Calculated properties

crystal, space group, case, functional, remark, electron work function [eV], expt.
TiSnSe4, C2/m, "sheet, 1 layer", PBEsol, -, 5.69, -
(100)-oriented TaNbP2 surface, Imm2, 5.0 Å thick, PBE, -, 4.55, -
BAs (boron arsenide), P63/mmc, "two-dimensional (2D) nanosheet, 4 monolayers", rev-vdW-DF2, doubtful, 5.16, -
(110)-oriented CoNiCu surface, I4mm, 8.7 Å thick, r²SCAN, -, 4.64, -
PtGe4, P4/nbm, "(001) surface, 9.7 Å film", PBEsol, -, 4.63, -
(10-10)-oriented AuCuSn2 surface, P-3m1, 3.7 Å thick, rev-vdW-DF2, -, 4.49, -
NiSi, -, "(001) film, about 14 Å thick", r²SCAN, -, 4.49, -
(11-20)-oriented HfZrCN surface, R3m, 9.8 Å thick, r²SCAN, -, 3.04, -
(010)-oriented Ni4GeSi surface, Pmn21, 10.0 Å thick, r²SCAN, -, 4.68, -
(11-20)-oriented HfNbCN surface, R3m, 9.6 Å thick, r²SCAN, -, 3.27, -
(110)-oriented NaBi surface, P4/mmm, 7.2 Å thick, PBE+D3, -, 3.69, -
Fe3Co2, -, "(0001) film, about 8 Å thick ({111} on the underlying cubic axes), with Ni for the outermost Co", r²SCAN, -, 4.43, -
C (carbon), R-3m, "two-dimensional (2D) nanosheet, 3 monolayers", r²SCAN, doubtful, 4.35, "C (graphene, P63/mmc): work function 4.6 eV (monolayer)"
(100)-oriented PtNiGeSi surface, Pmn21, 10.7 Å thick, PBE, -, 4.75, -
(11-20)-oriented RuRh surface, R-3m, 8.1 Å thick, PW91, -, 4.42, -
Mo, Im-3m, "(111) surface, 4.5 Å film", BLYP, doubtful, 3.16, "work function 4.3 eV (single crystal, (111) face, thermionic emission)"
VMn, Pm-3m, "(110) surface, 9.9 Å film", LDA, doubtful, 5.01, -
MgAg2, -, "(001) slab, t_film ≈ 10 Å, surface ∥ parent {0001}_hex, Hg replacing the outermost Ag", PBEsol, "doubtful: the cells may differ in a second way, such as a distortion that only some of them made, so their differences needn't come from the stated change", 4.14, -
(10-10)-oriented LiAg surface, P63/mmc, 12.7 Å thick, PW91, -, 3.15, -
(001)-oriented fcc zirconium surface, -, 11.2 Å thick, MS2, -, 3.88, Zr (P63/mmc): work function 4.1 eV (thermionic emission)
CuHFCl, R3m, "two-dimensional (2D) nanosheet, 2 monolayers", PBE+D2, doubtful, 9.31, -
(11-20)-oriented TiCuSb surface, P63/mmc, 9.0 Å thick, PBE, -, 4.19, -
(001)-oriented IrPt2 surface, Immm, 12.5 Å thick, PBE, -, 5.39, -
(11-20)-oriented YGa2 surface, P6/mmm, 4.2 Å thick, PBE, -, 4.04, -
B4C2TeSe, -, two-dimensional (2D) nanosheet, HSE06, doubtful, 2.94, -
(100)-oriented NiAgIn4 surface, I422, 6.7 Å thick, PBEsol, -, 4.22, -
Co (cobalt), -, "(0001) slab, with a thickness of about 8 Å", PBEsol, -, 5.06, -
(010)-oriented TaNbAsP surface, Imm2, 5.1 Å thick, PBEsol, -, 4.54, -
(110)-oriented NaCl-type thorium monosulfide surface, -, 6.0 Å thick, r²SCAN, -, 3.04, "ThS (Fm-3m): work function 3.4 eV (Richardson value, A = 100 A/cm2K2, thermionic emission)"
ZrO2, -, "(100) film, about 7 Å thick, with Se for the outermost O", r²SCAN, doubtful, 4.18, -
(11-20)-oriented Si2CGe surface, P3m1, 3.4 Å thick, PBEsol, -, 4.54, -
TiVO4, P-421m, "(100) surface, 9.1 Å film", PBEsol, doubtful, 5.60, -